DFT results

We ran PBEsol on NiCu8Sn3 (space group I-4m2) and found that its lattice parameter along the a axis is 4.249 Å, its lattice constant c is 18.21 Å, its density is 9.327 g/cm^3 and its average nearest-neighbor distance ⟨dNN⟩ is 2.598 Å. When monoclinic CsSbO2 (space group C2/c) is calculated with PBEsol, the lattice parameter along the a axis is 8.084 Å, the unit cell dimension b is 9.812 Å, the lattice constant c is 5.586 Å, the density is 5.082 g/cm^3, the average nearest-neighbor distance ⟨dNN⟩ is 2.230 Å and the ∠(a, c) of the conventional cell is 122.3 °. As measured, it has a = 8.102, b = 9.772, c = 5.576 Å (single crystal, 293 K, single-crystal X-ray diffraction, on the paper's own axes).